Computed values

| formula | symmetry | system | method | remark | result | lab value |
|---|---|---|---|---|---|---|
| hexagonal La2FeP2Se | P-6m2 | - | DFT-LDA | - | magnetization M 0.7 μB/atom | - |
| orthorhombic ordered MgCdSi0.5Ge0.5O4 | Imm2 | - | HSE06@PBE | - | theoretical electronic band gap 3.4 eV | - |
| rhombohedral ordered Sn0.5Ge0.5Sb2Te4 | R-3m | - | rVV10 | - | c33 45.76 GPa; c44 28.41 GPa | - |
| orthorhombic PbGeO2 | Cmc21 | - | DFT-LDA | - | me* 0.31 m₀ | - |
| trigonal TiSn2S3Se3 | P3m1 | -2.25% biaxial strain in the (0001) plane, other dimensions held | PBE+D3(BJ) | - | total energy per atom referenced to zero strain 11.71 meV per atom; average in-plane stress (tensile positive) -3.624 GPa | - |
| AlN | - | +2% uniaxial strain along [0001] | DFT (PBE) | without LO-TO splitting | highest Γ-point phonon frequency 692 1/cm | AlN (F-43m): highest zone-centre phonon 646 cm⁻¹ (film, infrared spectroscopic ellipsometry) |
| monoclinic VPtNi | C2/c | - | DFT (PBEsol) | - | cell length a 4.509 Å; b-axis lattice constant 7.880 Å; length of lattice vector c 4.556 Å; ρ 13.33 g/cm³; average distance from each atom to its closest neighbor 2.581 Å; lattice angle β of the conventional cell 110.3 ° | - |
| Ti | Im-3m | - | DFT (PBEsol) | doubtful: the cell is unstable against strain in DFT | c11 98.82 GPa; c12 121.9 GPa; c44 38.79 GPa | - |